DFT results

At the rev-vdW-DF2 level, SnGe2SSe5 [Cm] shows a volume of 23.7 Å³ per atom.

At the OFR2 level, SnTi3 [Cmcm, #63] ((001) in-plane biaxial strain of -1.5%) shows a volume of 17.2 Å³ per atom.

According to PBEsol, ordered Hf0.4Zr0.6N [I4/mmm, #139] has a volume of 11.6 Å³ per atom.

According to rev-vdW-DF2, Pt2Se3 [R-3m, #166] ((0001) in-plane biaxial strain of -2%) has a volume of 19.9 Å³ per atom.

According to BEEF-vdW, Fe4ReV [F-43m, #216] (remark: doubtful) has a volume of 12.0 Å³ per atom.

According to LDA, SnHgLi2S2Se2 [Fmm2, #42] has a volume of 23.1 Å³ per atom.

At the r2SCAN+D3(BJ)-ATM level, CF4 [C2/c] (at 8 GPa) shows a volume of 9.2 Å³ per atom.

At the r2SCAN level, AgAu3Hg4S4 [P-1] (+1.5% biaxial strain in the (100) plane) shows a volume of 25.2 Å³ per atom.

According to EAM (force field), Cu2AgCo2 [R-3m, #166] has a volume of 12.8 Å³ per atom.

According to MACE-MPA-0 (machine-learned potential), Hf2VW3 [P4/mmm] has a volume of 17.5 Å³ per atom.

At the r2SCAN+D4 level, C6H11Cl3O2 [P2_1/c, #14] (under 4 GPa) shows a volume of 8.5 Å³ per atom. In experiments on C6H11Cl3O2 (P21/c) at ambient pressure, the volume is 10.45 Å³/atom (223 K, diffraction).

At the MACE-MPA-0 (machine-learned potential) level, TaLiS3 [R3c, #161] shows a volume of 19.6 Å³ per atom.

At the N12 level, AlGaCuPt [F-43m, #216] shows a volume of 13.8 Å³ per atom.

According to PBEsol, GaCo2Ge [Fm-3m, #225] has a volume of 11.7 Å³ per atom.

According to LDA, InGaSSe [Pmn21] (remark: doubtful: it relaxed to a cell whose proportions differ from the given one's by over 8%) has a volume of 22.0 Å³ per atom.

At the HSEsol level, Au4Ti [I4/m, #87] ((001) in-plane biaxial strain of -2%) shows a volume of 16.2 Å³ per atom.

At the r2SCAN level, Ru2CdP [Cmcm, #63] shows a volume of 15.3 Å³ per atom.

According to HSE06, In2PdIrMg4 [P-6m2, #187] has a volume of 19.6 Å³ per atom.

According to r2SCAN, NbGaBa2O6 [P4/mmm, #123] (-0.8% uniaxial deformation along [100]) has a volume of 13.2 Å³ per atom.

According to rev-vdW-DF2, NbInS3 [P2_1/m, #11] ((100) in-plane biaxial strain of -0.5%) has a volume of 19.7 Å³ per atom.

At the r2SCAN+D4 level, carbon dioxide-III [Cmce, #64] shows a volume of 14.0 Å³ per atom. Measurements on CO2 (Pa-3) find a volume of 14.82 Å³/atom (150 K, diffraction).

At the PBEsol level, Ga4Al4AsPSb6 [Cm] (at 6 GPa) shows a volume of 24.8 Å³ per atom.

At the PBEsol level, In2B2As3Sb [Fmm2, #42] (under 1 GPa) shows a volume of 21.0 Å³ per atom.

According to MACE-MPA-0 (machine-learned potential), TaLaMgBaO6 [F-43m, #216] has a volume of 13.4 Å³ per atom.